r²SCAN run on Ru2As3P [Pm], cobalt dopant on a ruthenium site (next to 5 As and 1 P), on 1 of 8 sublattice sites finished: theoretical largest gap near EF = 0.286 eV, theoretical energy gap between occupied and unoccupied states = 0.286 eV
HSE run on Cu2ZnSiS4 [Pmn21] finished: theoretical largest gap near EF = 2.644 eV, theoretical energy gap between occupied and unoccupied states = 2.644 eV; vs observed: band gap 3.04 eV (orthorhombic, wurtzite-derived)
GGA-PBEsol run on CaGeO3 wollastonite, strontium dopant on a calcium site (site 3 of 3), on 1 of 6 sublattice sites finished: theoretical largest gap near EF = 3.523 eV, theoretical energy gap between occupied and unoccupied states = 3.523 eV
MS0 run on Rb3OI [Pm-3m] finished: theoretical largest gap near EF = 1.124 eV, theoretical energy gap between occupied and unoccupied states = 1.124 eV
SCAN+rVV10 run on SrSi7P10 [P1], selenium dopant on a phosphorus site (site 3 of 10), on 1 of 20 sublattice sites finished: theoretical largest gap near EF = 0.839 eV, theoretical energy gap between occupied and unoccupied states = 0.000 eV
LDA run on CdZn3O4 [P2_1] finished: theoretical largest gap near EF = 0.307 eV, theoretical energy gap between occupied and unoccupied states = 0.307 eV; vs observed: CdZn3O4 (alloy, P63mc): band gap 2.46 eV (film, near-band-edge luminescence)
HSE run on Ag2O3 [Fdd2], selenium dopant on a silver site, x_Se = 8.33% finished: theoretical largest gap near EF = 1.053 eV, theoretical energy gap between occupied and unoccupied states = 0.000 eV
DD-r²SCANH run on CdZn3S2Se2 [Amm2] finished: theoretical largest gap near EF = 2.663 eV, theoretical energy gap between occupied and unoccupied states = 2.663 eV
HSE run on InGa5AlAs7 [Cm] finished: theoretical largest gap near EF = 1.301 eV, theoretical energy gap between occupied and unoccupied states = 1.301 eV
r²SCAN+D3(BJ) run on SnGeSe4 [P-42c], neutral germanium vacancy, cell size N_atoms = 24 finished: theoretical largest gap near EF = 1.209 eV, theoretical energy gap between occupied and unoccupied states = 1.209 eV
LDA run on Al3P2As [P3m1], germanium dopant on an arsenic site, on 1 of 4 sublattice sites (remark: doubtful: the moment doesn't fit the electron count, so bands are partly filled on this k-mesh) finished: theoretical largest gap near EF = 0.597 eV, theoretical energy gap between occupied and unoccupied states = 0.000 eV
HSE run on InAl4P5 [Cm] finished: theoretical largest gap near EF = 2.253 eV, theoretical energy gap between occupied and unoccupied states = 2.253 eV